DFT results

Within r²SCAN, Mn2Co3Ge (Cmmm) is found to have an atomic volume of 11.6 A^3/atom.

K2GaF5 (C2/m) was studied in r²SCAN, where its atomic volume equals 14.5 A^3/atom.

LaGa₂Br₅ (C2/c, monoclinic) was studied in r²SCAN+rVV10, where its atomic volume equals 33.9 A^3/atom.

Within r²SCAN+rVV10, Rb₃BaCe₂S₆ (C2/m, monoclinic) is found to have an atomic volume of 30.4 A^3/atom.

Within r²SCAN, Ba2IrPdGe (P4/nmm) is found to have an atomic volume of 29.2 A^3/atom.

ZrAl3 (Pmmn) was studied in r²SCAN, where its atomic volume equals 17.4 A^3/atom. Experimentally, ZrAl3 (I4/mmm) has a volume of 17.28 Å³/atom (diffraction).

Within r²SCAN+rVV10, C₄H₁₀N₃O₅P (P1̄, triclinic) is found to have an atomic volume of 9.1 A^3/atom. Experimentally, it has a volume of 9.71 Å³/atom (293 K, diffraction).

Within r²SCAN, AgPbAsS₃ (P2₁/c, monoclinic) is found to have an atomic volume of 23.7 A^3/atom. Measurements on AgPbAsS3 (P21/c) find a volume of 22.90 Å³/atom (diffraction).